DFT results

## Al<sub>3</sub>ZnGeN<sub>5</sub> (space group No. 4)
r²SCAN results
G: 120 GPa
Young's modulus E: 300 GPa

## Cu<sub>3</sub>PSe<sub>2</sub>S<sub>2</sub>(010) surface (space group No. 31)
r2SCAN+rVV10 results
surface energy: 0.46 J/m^2

## Mo<sub>3</sub>W<sub>2</sub>Mg<sub>3</sub>N<sub>10</sub> (space group No. 194)
r²SCAN results
ρ<sub>calc</sub>: 8.35 g/cm3
formation energy ΔE<sub>cp</sub> relative to the most competing phases: 21 meV atom⁻¹
cohesive energy of the solid: 5.62 eV atom⁻¹

## Pt<sub>4</sub>Ti<sub>3</sub>MgGe<sub>4</sub> (space group No. 215)
r²SCAN results
ρ<sub>calc</sub>: 9.63 g/cm3
cohesive energy of the solid: 5.33 eV atom⁻¹
total DOS at the Fermi energy: 0.657 per eV per atom

## VTaO<sub>5</sub> (space group No. 62)
r2SCAN+U+rVV10 results
atomic volume: 16.4 Å3/atom
measured: volume 16.19 Å³/atom (diffraction)

## NaSbTe<sub>2</sub>(21-34) surface (space group No. 166)
r2SCAN+rVV10 results
surface energy: 0.40 J/m^2

## Ir<sub>2</sub>ZrY<sub>4</sub>(110) surface (space group No. 15)
r²SCAN results
work function Φ: 2.99 eV

## TiO<sub>2</sub> (space group No. 59), carriers: both
full matrix elements in PBEsol, on HSE06's bands results
electron mobility calculated with full electron–phonon matrix elements: 16 cm²/(V s)
μ<sub>h</sub> from full matrix elements: 27 cm²/(V s)

## Tc7Ni (space group P-6m2), spin-orbit: if heavy
r²SCAN results
logarithmic moment ω<sub>log</sub> of the Eliashberg spectral function at the r2SCAN level, after any spin-orbit correction: 18.6 meV
clean-limit London penetration depth (r2SCAN, with any spin-orbit correction): 51 nm
clean-limit coherence length (r2SCAN, with any SOC correction): 20 nm
relative spread of the superconducting gap over the Fermi surface (r2SCAN, with any SOC correction): 31 %
r2SCAN λ⟨ω²⟩ with spin-orbit correction where applied: 402 meV²

## Sn<sub>3</sub>Ga<sub>9</sub>Li<sub>2</sub>NaP<sub>12</sub>(11-20) surface (space group No. 156)
r2SCAN+rVV10 results
surface energy: 1.06 J/m^2

## Ba<sub>2</sub>HgB<sub>2</sub>O<sub>6</sub> (space group No. 61)
r2SCAN0 results
E<sub>form</sub>: -2.51 eV atom⁻¹

## KAlTaN3 (space group Cc)
r2SCAN+rVV10 results
calculated band gap E<sub>g</sub>: 2.75 eV

## NaAs (space group No. 123)
r²SCAN results
net magnetization: 0.00 Bohr magnetons per atom

## CdAg<sub>6</sub>Mg(110) surface (space group No. 225)
r²SCAN results
work function Φ: 4.12 eV

## NOPF<sub>6</sub> (space group No. 19)
r2SCAN+rVV10 results
atomic volume: 11.7 Å3/atom

## CO<sub>2</sub>-III
HSE06 with spin-orbit coupling results
spin splitting at the bottom of the conduction band with the HSE06 hybrid functional: 0.000 meV
HSE06 band gap including spin-orbit coupling: 8.27 eV
HSE06 spin-splitting energy ΔE at the VBM: 0.000 meV
HSE06 k-linear spin-splitting coefficient at the VBM: 0.00 eV Å
linear spin-splitting coefficient at the conduction band minimum (HSE06): 0.00 eV Å
E<sub>g</sub>^dir − E<sub>g</sub> (HSE06+SOC): 0.48 eV